Simulation summary

formula & space group & system & theory & remark & result & experiment \\
\hline
ZrVF$_{6}$ & I4/mmm, no. 139 & - & PBEsol & - & bulk modulus K 88 GPa & - \\
K$_{4}$MnAuO$_{5}$ & Cmcm, no. 63 & - & PBE+U & - & atomic volume 17.2 Å³/atom & - \\
Co$_{3}$Ni$_{2}$Ag & P-3m1, no. 164 & - & SevenNet-l3i5 (machine-learned potential) & without LO-TO splitting & maximum zone-center phonon frequency (no LO-TO splitting) 348 cm^-1 & - \\
CuIn$_{4}$ & I4/mmm, no. 139 & +2% [001] uniaxial strain & PET-MAD-S 1.6 (machine-learned potential) & doubtful: it relaxed to a cell whose proportions differ from the given one's by over 8% & atomic volume 22.4 Å³/atom & - \\
MoReS$_{4}$ & - & free-standing 2D crystal & WC & - & average DOS within approximately ±0.2 eV of the Fermi level 0.546 states/eV per atom & - \\
NiPt & I4$_{1}$/amd, no. 141 & keeping the NiCu lattice & LAK & - & magnetization M 0.63 μB/atom & unstrained Ni0.5Pt0.5 (alloy, Fm-3m): saturation moment per atom 0.22 μB (average moment per atom) \\
14H-SiC & - & under biaxial strain of -0.75% in the (10-10) plane & PET-OMat-S (machine-learned potential) & - & atomic volume 10.4 Å³/atom & unstrained SiC (P3m1): volume 10.35 Å³/atom (diffraction) \\
YSc$_{2}$In$_{2}$N$_{5}$ & R3m, no. 160 & under biaxial strain of +1% in the (0001) plane & PBEsol & - & energy relative to the unstrained structure 3.104 meV atom⁻¹; half-trace of the in-plane stress tensor (compression negative) 4.066 GPa & - \\
MgCdZn$_{2}$Te$_{4}$ & P-4m2, no. 115 & - & r²SCAN & - & lattice parameter a 4.448 angstrom; length of lattice vector c 12.72 angstrom; volumetric mass density 5.131 g/cm3; average nearest-neighbor distance 2.702 angstrom & - \\
CoAg$_{2}$Al$_{5}$ & P-3m1, no. 164 & +0.8% [0001] uniaxial strain & PBE & - & average lateral strain -0.203 % & - \\
Ge$_{2}$SbAuTe$_{5}$ & P3m1, no. 156 & - & r2SCAN+rVV10 & - & average DOS within approximately ±0.2 eV of the Fermi level 0.549 states/eV per atom & - \\
Ba$_{2}$ZrTiO$_{6}$ & P4/mmm, no. 123 & +3% [001] uniaxial strain & r²SCAN & - & average lateral strain -0.663 % & - \\
NaAlSi & P4/nmm, no. 129 & - & PBEsol & - & atomic volume 20.5 Å³/atom & volume 21.03 Å³/atom (diffraction) \\
HfMo$_{2}$N$_{3}$ & C2/m, no. 12 & +0.8% [010] uniaxial strain & r²SCAN & - & atomic volume 10.7 Å³/atom & - \\
R8 Si & R-3 & +2% biaxial strain in the (0001) plane & r²SCAN & - & atomic volume 18.8 Å³/atom & unstrained Si (Fd-3m): volume 20.02 Å³/atom (298 K, diffraction) \\
w-BN & - & - & PET-OMAD-S (machine-learned potential) & - & VRH shear modulus G 360.6 GPa; aggregate Young's modulus Y (VRH) 813.9 GPa; c$_{11}$ 881.5 GPa; c$_{12}$ 163.5 GPa; c$_{13}$ 47.19 GPa; c$_{33}$ 1008 GPa & BN (cubic, F-43m): shear modulus 405 GPa (polycrystal, 298 K, binderless sintered, grain size 2-12 um); BN (hexagonal, P63/mmc): Young's modulus 35 GPa (ceramic, hot-pressed, perpendicular direction) \\
ScGaN$_{2}$ & P-4m2, no. 115 & - & GW (G0W0 from PBE) & - & calculated E$_{g}$^dir 3.427 eV & - \\
NbWMo$_{2}$ & Pm, no. 6 & under biaxial strain of +2% in the (001) plane, other dimensions fixed & PBEsol & doubtful & energy relative to the unstrained structure 21.59 meV atom⁻¹ & - \\
ScGaO3 & R3c & at 5 GPa & PBE & - & atomic volume 10.6 Å³/atom & - \\
Li$_{3}$TaSe$_{2}$Te$_{2}$ & Cmm2, no. 35 & - & HSE03 & - & calculated E$_{g}$^dir 2.908 eV & - \\
InGaAs$_{2}$ & P3m1, no. 156 & under biaxial strain of -1.5% in the (0001) plane & PET-OMat-S (machine-learned potential) & without LO-TO splitting & maximum zone-center phonon frequency (no LO-TO splitting) 236 cm^-1 & - \\
LuNaSSe & I4$_{1}$md, no. 109 & +1.5% [110] uniaxial strain & PBE+D3 & - & calculated VBM–CBM gap 1.97 eV & - \\
La2FeAlO6 & P4/mmm & - & PBE & doubtful & largest local spin magnetic moment μ$_{spin}$ 1.985 μB & - \\
SrNi$_{4}$Ge$_{2}$ & I4/mcm, no. 140 & - & PBE & - & calculated band gap on the k-point mesh, which may exceed the true gap (0 if below 0.1 eV) 0.00 eV & - \\